{"compound": "AgBiF4", "space_group": "R-3m", "method": "PBE+D3", "G_VRH [GPa]": 24.38, "Hill-averaged Young's modulus [GPa]": 65.21, "C11 [GPa]": 118.8, "C12 [GPa]": 60.65, "C13 [GPa]": 45.00}
{"compound": "Fe3Co7", "space_group": "Amm2", "method": "EAM (force field)", "G_VRH [GPa]": 50.88, "Hill-averaged Young's modulus [GPa]": 138.8}
{"compound": "ordered Sn0.5Ge0.25Si0.25", "space_group": "P-4m2", "method": "PBE+D3(BJ)", "remark": "doubtful", "G_VRH [GPa]": 31.21, "Hill-averaged Young's modulus [GPa]": 77.47, "C11 [GPa]": 96.78, "C12 [GPa]": 17.68, "C13 [GPa]": 34.94, "C33 [GPa]": 79.92}
{"compound": "ZrO2", "space_group": "P42/nmc", "measured": "Young's modulus = 207 GPa (tetragonal, ceramic); ZrO2 (baddeleyite, P21/c): shear modulus = 97 GPa", "method": "SevenNet-0 (machine-learned potential)", "G_VRH [GPa]": 39.33, "Hill-averaged Young's modulus [GPa]": 108.6, "C11 [GPa]": 318.3, "C12 [GPa]": 202.5, "C13 [GPa]": 51.54, "C33 [GPa]": 209.4}
{"compound": "CaAl2TiO6", "space_group": "P4/mmm", "method": "MACE-MPA-0 (machine-learned potential)", "G_VRH [GPa]": 114.8, "Hill-averaged Young's modulus [GPa]": 286.1, "C11 [GPa]": 347.8, "C12 [GPa]": 114.0, "C13 [GPa]": 98.90, "C33 [GPa]": 366.8}
{"compound": "Si", "measured": "shear modulus = 65 GPa (single crystal, approximate), Young's modulus = 160 GPa (300 K, nominal value), C11 = 166 GPa (diamond, single crystal, pure), C12 = 63.9 GPa (diamond, single crystal, pure), C44 = 80 GPa (cubic)", "method": "LDA", "G_VRH [GPa]": 65.83, "Hill-averaged Young's modulus [GPa]": 161.0, "C11 [GPa]": 164.0, "C12 [GPa]": 63.14, "C44 [GPa]": 78.70}
{"compound": "B20 RhSi", "space_group": "P213", "method": "PBEsol", "G_VRH [GPa]": 95.41, "Hill-averaged Young's modulus [GPa]": 253.6, "C11 [GPa]": 361.4, "C12 [GPa]": 189.9, "C44 [GPa]": 102.5, "Poisson's ratio (Voigt–Reuss–Hill average)": 0.329}
{"compound": "SiSe2", "space_group": "I-42d", "system": "same cell size and shape as GeSe2", "method": "PET-OMat-S (machine-learned potential)", "G_VRH [GPa]": 11.80, "Hill-averaged Young's modulus [GPa]": 27.29, "C11 [GPa]": 28.71, "C12 [GPa]": -3.95, "C13 [GPa]": 11.78, "C33 [GPa]": 29.99}
{"compound": "B1 InN", "method": "LDA", "G_VRH [GPa]": 109.4, "Hill-averaged Young's modulus [GPa]": 274.3, "C11 [GPa]": 304.6, "C12 [GPa]": 125.4, "C44 [GPa]": 125.1, "Poisson's ratio (Voigt–Reuss–Hill average)": 0.253}
{"compound": "NbMo2", "space_group": "P-3m1", "method": "PET-OMat-S (machine-learned potential)", "G_VRH [GPa]": 82.12, "Hill-averaged Young's modulus [GPa]": 219.7, "C11 [GPa]": 331.9, "C12 [GPa]": 167.6, "C13 [GPa]": 183.0, "C33 [GPa]": 301.6}
{"compound": "CdO", "space_group": "F-43m", "method": "PBEsol", "G_VRH [GPa]": 15.79, "Hill-averaged Young's modulus [GPa]": 45.11, "C11 [GPa]": 113.3, "C12 [GPa]": 100.5, "C44 [GPa]": 28.46}
{"compound": "Al2PAs", "space_group": "P3m1", "method": "PET-OMAD-S+D3(BJ) (machine-learned potential)", "G_VRH [GPa]": 37.71, "Hill-averaged Young's modulus [GPa]": 98.23, "C11 [GPa]": 139.8, "C12 [GPa]": 66.22, "C13 [GPa]": 44.06, "C33 [GPa]": 158.1}
{"compound": "zinc-blende InP", "space_group": "F-43m", "measured": "shear modulus = 34 GPa, Young's modulus = 86 GPa, C11 = 102.2 GPa (zinc-blende, single crystal, 298 K, average of three measurements, ultrasound velocity), C12 = 56.1 GPa (zincblende, 300 K), C44 = 46 GPa (cubic ZnS structure)", "method": "AM05", "G_VRH [GPa]": 32.89, "Hill-averaged Young's modulus [GPa]": 84.38, "C11 [GPa]": 93.51, "C12 [GPa]": 50.30, "C44 [GPa]": 43.60}
{"compound": "wurtzite GaAs", "space_group": "P63mc", "measured": "GaAs (F-43m): shear modulus = 48.7 GPa, Young's modulus = 119 GPa (single crystal)", "method": "PBE", "G_VRH [GPa]": 38.65, "Hill-averaged Young's modulus [GPa]": 95.70, "C11 [GPa]": 118.3, "C12 [GPa]": 39.60, "C13 [GPa]": 24.31, "C33 [GPa]": 135.0}
{"compound": "TaSbO5", "space_group": "Cmcm", "method": "PET-MAD-S 1.6 (machine-learned potential)", "G_VRH [GPa]": 83.43, "Hill-averaged Young's modulus [GPa]": 220.2, "Poisson's ratio (Voigt–Reuss–Hill average)": 0.320, "longitudinal wave speed cL in a polycrystal [km/s]": 6.897, "polycrystalline transverse sound velocity [km/s]": 3.551, "Debye temperature ΘD from the average sound velocity [K]": 494.5}
{"compound": "Cu3Au-type PtCu3", "method": "EAM (force field)", "G_VRH [GPa]": 51.68, "Hill-averaged Young's modulus [GPa]": 140.2, "C11 [GPa]": 196.3, "C12 [GPa]": 146.4, "C44 [GPa]": 83.77, "Poisson's ratio (Voigt–Reuss–Hill average)": 0.357}
{"compound": "VZrC2", "space_group": "P4/mmm", "method": "MACE-MPA-0 (machine-learned potential)", "G_VRH [GPa]": 151.6, "Hill-averaged Young's modulus [GPa]": 376.9, "C11 [GPa]": 430.9, "C12 [GPa]": 190.7, "C13 [GPa]": 100.6, "C33 [GPa]": 552.9}
{"compound": "FeSe", "space_group": "P63mc", "method": "PET-OMat-S (machine-learned potential)", "remark": "not the ground state", "G_VRH [GPa]": 3.62, "Hill-averaged Young's modulus [GPa]": 10.50, "total energy with respect to the P63/mmc structure [meV/atom]": 90.49, "Poisson's ratio (Voigt–Reuss–Hill average)": 0.448, "longitudinal wave speed cL in a polycrystal [km/s]": 2.724, "polycrystalline transverse sound velocity [km/s]": 0.833}
{"compound": "ZrOSe", "space_group": "P4/nmm", "method": "r²SCAN", "G_VRH [GPa]": 80.37, "Hill-averaged Young's modulus [GPa]": 204.8, "C11 [GPa]": 263.6, "C12 [GPa]": 133.2, "C13 [GPa]": 103.9}
{"compound": "TaAl5", "space_group": "P6322", "method": "PET-MAD-S 1.6 (machine-learned potential)", "G_VRH [GPa]": 64.62, "Hill-averaged Young's modulus [GPa]": 161.4, "C11 [GPa]": 172.5, "C12 [GPa]": 73.47, "C13 [GPa]": 57.96, "C33 [GPa]": 249.1}
{"compound": "BiNbTe4", "space_group": "Imma", "method": "PET-OMAD-S (machine-learned potential)", "G_VRH [GPa]": 7.80, "Hill-averaged Young's modulus [GPa]": 20.64, "Poisson's ratio (Voigt–Reuss–Hill average)": 0.324, "longitudinal wave speed cL in a polycrystal [km/s]": 2.075, "polycrystalline transverse sound velocity [km/s]": 1.059, "Debye temperature ΘD from the average sound velocity [K]": 110.9}
{"compound": "SnPb3Te4", "space_group": "Pm-3m", "method": "MACE-MPA-0 (machine-learned potential)", "G_VRH [GPa]": 20.55, "Hill-averaged Young's modulus [GPa]": 52.33, "C11 [GPa]": 92.59, "C12 [GPa]": 11.39, "C44 [GPa]": 12.54, "Poisson's ratio (Voigt–Reuss–Hill average)": 0.273}
{"compound": "Cu2CdZrSe4", "space_group": "I-42m", "method": "SevenNet-l3i5 (machine-learned potential)", "G_VRH [GPa]": 11.07, "Hill-averaged Young's modulus [GPa]": 31.08, "C11 [GPa]": 59.44, "C12 [GPa]": 51.27, "C13 [GPa]": 48.27, "C33 [GPa]": 68.02}
{"compound": "Cd3Ga2O6", "space_group": "R3m", "method": "MACE-MPA-0 (machine-learned potential)", "G_VRH [GPa]": 20.00, "Hill-averaged Young's modulus [GPa]": 56.90, "C11 [GPa]": 138.5, "C12 [GPa]": 113.7, "C13 [GPa]": 93.54, "C33 [GPa]": 239.8}
{"compound": "NbSiC2", "space_group": "P63mc", "method": "SevenNet-l3i5 (machine-learned potential)", "G_VRH [GPa]": 59.41, "Hill-averaged Young's modulus [GPa]": 160.5, "C11 [GPa]": 292.0, "C12 [GPa]": 117.6, "C13 [GPa]": 122.3, "C33 [GPa]": 301.6}
{"compound": "InGa2As3", "space_group": "P3m1", "method": "LDA", "remark": "doubtful", "G_VRH [GPa]": 35.37, "Hill-averaged Young's modulus [GPa]": 90.23, "C11 [GPa]": 116.7, "C12 [GPa]": 45.97, "C13 [GPa]": 35.43, "C33 [GPa]": 136.7}
{"compound": "SrAsFeSnO6", "space_group": "R3", "method": "PET-OMat-S (machine-learned potential)", "G_VRH [GPa]": 42.36, "Hill-averaged Young's modulus [GPa]": 107.6, "C11 [GPa]": 153.3, "C12 [GPa]": 72.67, "C13 [GPa]": 31.72, "C33 [GPa]": 132.7}
{"compound": "anti-K2NiF4-type Sr4P2O", "method": "SevenNet-0 (machine-learned potential)", "G_VRH [GPa]": 26.30, "Hill-averaged Young's modulus [GPa]": 67.20, "C11 [GPa]": 83.99, "C12 [GPa]": 28.16, "C13 [GPa]": 33.16, "C33 [GPa]": 98.70}
{"compound": "ordered Sn0.5Ge0.3Si0.2", "space_group": "Cm", "method": "PET-OMat-S (machine-learned potential)", "G_VRH [GPa]": 30.74, "Hill-averaged Young's modulus [GPa]": 75.56}
{"compound": "LuGaGe", "space_group": "Imma", "method": "MACE-MPA-0 (machine-learned potential)", "G_VRH [GPa]": 14.38, "Hill-averaged Young's modulus [GPa]": 40.15}
{"compound": "stishovite (SiO2)", "system": "pressurized to 5 GPa", "measured": "SiO2 (stishovite (rutile structure), P42/mnm) at ambient pressure: C11 = 453 GPa (298 K), C12 = 211 GPa (298 K); SiO2 (stishovite, P42/mnm): Young's modulus = 536.16 GPa (298 K, isotropic aggregate average from single-crystal elastic constants); SiO2 (stishovite, P42/mnm) at ambient pressure: shear modulus = 220 GPa (298 K, Voigt-Reuss-Hill average), C13 = 204 GPa (Brillouin scattering)", "method": "r²SCAN", "G_VRH [GPa]": 234.0, "Hill-averaged Young's modulus [GPa]": 569.3, "C11 [GPa]": 482.6, "C12 [GPa]": 237.3, "C13 [GPa]": 207.9}
{"compound": "zinc-blende HgSe", "measured": "shear modulus = 14.8 GPa (isotropic average of measured elastic constants), C11 = 61 GPa (cubic), C12 = 46.4 GPa (ultrasonic), C44 = 22.7 GPa (zinc blende, 292 K, ultrasound), Poisson's ratio = 0.361 (isotropic average of measured elastic constants)", "method": "PBEsol", "G_VRH [GPa]": 14.46, "Hill-averaged Young's modulus [GPa]": 39.66, "C11 [GPa]": 61.55, "C12 [GPa]": 46.47, "C44 [GPa]": 22.32, "Poisson's ratio (Voigt–Reuss–Hill average)": 0.372}